Calculated properties

crystal  space group  system  measured  theory  remark  result
HfRh2Zn  Pmmm  -  -  r2SCAN  -  density 12.27 g/cm³; mean distance to the nearest neighbour 2.690 Å; lattice constant a 3.188 Å; lattice constant b 3.195 Å; lattice constant c 5.972 Å; mean distance from the Hf site to its 12 nearest neighbours 2.856 Å
Sc6AlGaSi4  C2/m, #12  (001) in-plane biaxial strain of +1.6%, no out-of-plane cell relaxation  -  r2SCAN  -  lowest optical phonon at the zone centre (negative if imaginary) 81.59 cm⁻¹
ZnTlAlSe3Te  P1, #1  (001) biaxial strain, ε = -0.5%  -  PET-MAD-S 1.6 (machine-learned potential)  without LO-TO splitting  highest zone-center phonon 347 cm-1
Cs2NaRhCl6  P-3m1, #164  -  -  r2SCAN  -  volume 29.7 Å³/atom
Hg4STe3  Pmm2  -  -  MS0  doubtful: it includes the strain energy of another functional's geometry  formation energy -0.20 eV/atom
Mg4ZnCd3Ga4  P-43m, #215  -  -  HSE06  -  computed band gap 0.00 eV
TaW2Ti  C2/m, #12  -  -  r2SCAN+rVV10+SOC  -  formation energy -0.01 eV/atom
ZrS3 (zirconium trisulphide)  P21/m, #11  -  band gap 2.0 eV (roughly, at an unstated temperature)  HSE06+D3  -  computed band gap 1.98 eV
ZnCd4In2S8  I-4m2, #119  -  -  PBEsol  -  electron effective mass 0.15 m_e
Ti3S4Te2  P-3m1, #164  -  -  LDA (VWN)  -  density of states within about 0.2 eV of the Fermi level 0.439 states/eV per atom
Mg3Pd4In2  P-3m1, #164  -  -  r2SCAN  -  density of states within about 0.2 eV of the Fermi level 0.339 states/eV per atom
BSe (boron monoselenide)  R-3m, #166  (0001) biaxial strain, ε = +0.8%  -  r2SCAN+D4  -  volume 16.5 Å³/atom
Ba3BSbO3  P63/mmc, #194  fixed Sr3BSbO3 cell  -  HSE06  -  computed band gap 1.96 eV
VCrB2  Amm2, #38  P = 2.5 GPa  -  LDA  -  volume 8.2 Å³/atom
Bi2OS2  P4/nmm, #129  (110) biaxial strain, ε = +1.5%  unstrained Bi2OS2 (tetragonal layered, CeOBiS2 type, P4/nmm): band gap 0.99 eV (powder, diffuse reflectance)  HSE06+D3  -  computed smallest direct gap 1.249 eV; energy relative to the unstrained cell 4.392 meV/atom; mean in-plane stress, positive in tension 2.182 GPa
NbSe2 (niobium(IV) selenide)  P42/mnm, #136  P = 2.5 GPa  NbSe2 (P-6m2) at ambient pressure: volume 22.24 Å³/atom (diffraction)  rev-vdW-DF2  -  volume 23.2 Å³/atom
Ca2PtPd  Fm-3m, #225  -  -  PBEsol  without LO-TO splitting  highest zone-center phonon 227 cm-1
SbGa3Se4Te2  Cm, #8  -  -  r2SCAN  doubtful  hole mass (harmonic mean over directions) 0.815 m_e
La2ScCu  P4mm  -  -  PBEsol  -  mean Fermi velocity 2.745 10⁵ m/s; Drude plasma energy (mean over directions) 4.027 eV; Drude plasma energy (in the basal plane) 4.319 eV; Drude plasma energy (along c) 3.368 eV; resistivity times mean free path, ρλ (mean over directions) 10.79 10⁻¹⁶ Ω m²; resistivity times mean free path, ρλ (in the basal plane) 9.613 10⁻¹⁶ Ω m²
PtAg5  P-6m2, #187  -  -  EAM (force field)  -  bulk modulus 122 GPa
PtGaSi  F-43m, #216  -  -  PET-MAD-S 1.6 (machine-learned potential)  -  formation energy -0.54 eV/atom
MgPtAs  F-43m, #216  -  -  r2SCAN  -  lattice constant a 6.060 Å; density 8.785 g/cm³; mean distance to the nearest neighbour 2.624 Å
La3SnO  Pm-3m, #221  -  -  AM05  -  Poisson's ratio (Hill average) 0.280; longitudinal speed of sound in a polycrystal 4.174 km/s; transverse speed of sound in a polycrystal 2.308 km/s; elastic Debye temperature 262.2 K
AgCuCdSiSe4  I-4, #82  -  -  DD-r2SCANH  -  computed band gap 1.47 eV